the chromium aluminum indium selenide Cr2AlInSe6 (No. 8) (FM spin arrangement) was studied in HSE06 hybrid DFT, where its largest atomic spin magnetic moment equals 3.202 μ_B.
Within HSE06 hybrid DFT, PuBi (Fm-3m) is found to have a net magnetic moment μ of 2.6 μ_B/atom.
Within MACE-MPA-0 (machine-learned potential), the Ru-Cu-Ga compound Ru3CuGa4 (No. 166) (under 4 GPa pressure) is found to have an average volume per atom of 14 Å3/atom.
Within mBJ, Cd2ZnSSe2 (Cmc21) (-1.2% uniaxial strain along [100]) is found to have a conduction-band effective mass of 0.20 m0.
Nb5C4N (R-3m) (at 2.5 GPa) was studied in SG4, where its near-Fermi-level density of states (DOS, window half-width ≈ 0.2 eV) equals 0.369 states/eV per atom.
Cs3FeO4 (I4/mmm) was studied in r2SCAN meta-GGA, where its average volume per atom equals 23 Å3/atom.
the barium strontium tungsten oxide Ba2SrWO6 (No. 12) was studied in DFT (PBEsol), where its calculated minimum direct band gap equals 3.029 eV.
the lithium yttrium scandium telluride Li2YScTe4 (No. 10) was studied in DFT (PBEsol), where its calculated density equals 5.210 g/cm3, its average nearest-neighbor distance equals 2.945 Å, its lattice constant a equals 7.256 Å, its cell length b equals 4.188 Å, its lattice constant c equals 7.311 Å and its conventional unit cell angle β equals 109.3 degrees.
C2H6Mg (No. 14) was studied in r²SCAN+D3(BJ), where its calculated density equals 1.212 g/cm3, its average nearest-neighbor distance equals 1.211 Å, its lattice constant a equals 3.826 Å, its cell length b equals 6.241 Å, its lattice constant c equals 7.250 Å and its conventional unit cell angle β equals 120.6 degrees.
C2H2N2S2 (No. 61) (under 1.5 GPa pressure) was studied in HISS, where its calculated minimum direct band gap equals 4.147 eV.
Within vdW-DF2, GeSe (I4/mmm) is found to have an average volume per atom of 29 Å3/atom. Measurements on GeSe (Pnma) find a volume of 22.57 Å³/atom (diffraction).
C4H5N3O5 (No. 2) ((001) plane strained biaxially by -1.5%) was studied in DSH, where its calculated band gap equals 5.5 eV.
Within PBE+U, the tantalum ruthenium manganese oxide TaRuMn2O8 (No. 44) is found to have a lattice constant a of 6.699 Å, a cell length b of 6.775 Å and a lattice constant c of 5.980 Å.
Within r²SCAN+SOC, the yttrium titanium nitride Y5Ti3N8 (No. 139) (C2/m ordered phase, 58% dissimilar pairs) is found to have a near-Fermi-level density of states (DOS, window half-width ≈ 0.4 eV) of 0.278 states/eV per atom.
KRb3Li4Te4 (I4mm) was studied in WC (remark: doubtful), where its direction-averaged hole mass m_h (harmonic mean) equals 0.771 m0.
Within DFT (PBEsol), the barium calcium osmium oxide Ba2CaOsO6 (No. 87) (remark: not the ground state) is found to have a calculated density of 6.970 g/cm3, a lattice constant a of 5.872 Å, a lattice constant c of 8.304 Å and an average Os-site bond length (6 nearest neighbors) of 1.913 Å.
the Hf-Cu-Ga compound HfCuGa2 (No. 63) (under 8 GPa pressure) was studied in r2SCAN meta-GGA, where its average volume per atom equals 15 Å3/atom.
Within DFT-LDA, the Mn-V-Cr compound MnV5Cr2 (No. 139) is found to have a near-Fermi-level density of states (DOS, window half-width ≈ 0.2 eV) of 1.062 states/eV per atom.
Within rVV10, C14H18Ag2Cl4N2 (No. 12) ((001) plane strained biaxially by +1.5%) (remark: doubtful) is found to have a conduction-band effective mass of 1.04 m0.
Within HSE12, Co2Ru4Ni6Cu3 (C2/m) is found to have a calculated band gap of 0.0 eV.
Within r2SCAN meta-GGA, the barium lead sulfide Ba2PbS3 (No. 164) (at the lattice parameters of Ba2CaS3) is found to have an average nearest-neighbor distance of 3.074 Å and an average Pb-site bond length (6 nearest neighbors) of 3.021 Å.
Zr2MnFeIr2Al2 (No. 115) was studied in r²SCAN+rVV10 (remark: doubtful), where its bulk modulus K equals 173 GPa.
Within HSE06 hybrid DFT, TiSn3S6Se2 (No. 166) is found to have an E_onset (α = 10 μm⁻¹) of 1.737 eV, a spectral reflectance at 589 nm of 30.28 %, a real part of the complex refractive index at 589 nm of 3.253, a k (589 nm) of 0.757, a real part of the complex refractive index at 193 nm of 2.361 and a k (193 nm) of 2.168.
Within PET-OMAD-S (machine-learned potential), La4Sn3 (R-3) (remark: doubtful: it relaxed to a cell whose proportions differ from the given one's by over 8%) is found to have a Hill-averaged shear modulus G_H of 14.84 GPa, an isotropic Young's modulus in the Voigt–Reuss–Hill (VRH) scheme of 40.06 GPa, a c11 of 79.63 GPa, a c12 of 34.41 GPa, a c13 of 38.61 GPa and a c33 of 42.57 GPa.
the Sn-Pb compound Sn3Pb (No. 122) was studied in rVV10 (remark: doubtful: the k-mesh, or the interpolation on it, may be too coarse), where its near-Fermi-level density of states (DOS, window half-width ≈ 0.2 eV) equals 0.555 states/eV per atom.
the Ti-Cr compound Ti5Cr (No. 65) (applied [001]–[010] shear of +1.5%) was studied in rMS-RPBEl, where its near-Fermi-level density of states (DOS, window half-width ≈ 0.2 eV) equals 1.164 states/eV per atom.
CAtN (No. 160) was studied in HSE06+D3, where its calculated minimum direct band gap equals 5.109 eV.
the titanium tin selenide Ti2SnSe6 (No. 162) was studied in rev-vdW-DF2, where its near-Fermi-level density of states (DOS, window half-width ≈ 0.2 eV) equals 0.404 states/eV per atom.
the Hf-Ga-Al compound Hf2GaAl3 (No. 166) was studied in HSE06 hybrid DFT, where its bulk modulus K equals 124 GPa.
Within MACE-MPA-0 (machine-learned potential), Ba2CN2Cl2 (No. 12) is found to have a Hill-averaged shear modulus G_H of 9.49 GPa, an isotropic Young's modulus in the Voigt–Reuss–Hill (VRH) scheme of 26.21 GPa, a Poisson's ratio (Hill) of 0.380, a polycrystalline longitudinal elastic wave velocity v_l of 3.694 km s⁻¹, a polycrystalline transverse sound velocity of 1.624 km s⁻¹ and a Debye temperature from elastic wave velocities of 185.7 K.
Within r2SCAN meta-GGA, the indium gallium aluminum nitride InGa4AlN6 (No. 143) (-1.5% strain applied along the [0001] axis) is found to have a lattice constant a of 5.620 Å, a lattice constant c of 5.157 Å, a calculated density of 5.943 g/cm3, an average nearest-neighbor distance of 1.931 Å, a shortest In–neighbor distance in the first coordination shell of 2.138 Å and a first-shell In bond distance (max.) of 2.167 Å.
nitrogen (No. 4) (under 1 GPa pressure) was studied in rev-vdW-DF2, where its average volume per atom equals 18 Å3/atom.